Sr2ZrRuO6 (space group P4/mmm), started as P4mm by MACE-MPA-0 (machine-learned potential) → energy relative to the P4/mmm structure 0.00 meV/atom
tetragonal lead titanium tin oxide Pb₂TiSnO₆ (space group P4/mmm) by r²SCAN → volume 12.8 Å³/atom
BN (space group P-6m2) by vdW-DF → volume 9.5 Å³/atom; vs expt.: BN (F-43m): volume = 5.91 Å³/atom (diffraction)
GeBi₂Te₄, two-dimensional structure, +2% uniaxial strain along a shortest lattice vector, other dimensions held by GGA-PBE (remark: doubtful) → ionization energy 4.66 eV
monoclinic magnesium zinc sulfide MgZn₅S₆ (space group Cm), +2% uniaxial strain along [001] by HSE06@PBE → calculated band gap 3.25 eV
TaNbN2 (space group Pc) by GGA-PBEsol → volume 10.7 Å³/atom
monoclinic indium gallium aluminum arsenide In₂Ga₂AlAs₅ (space group Cm) by HSE06@PBE → calculated smallest direct gap 0.892 eV
tetragonal indium gallium phosphide InGa₂P₃ (space group I-4m2), -2.4% uniaxial strain along [100] by GGA-PBEsol → lowest optical phonon at the zone centre (negative if imaginary) 70.18 cm⁻¹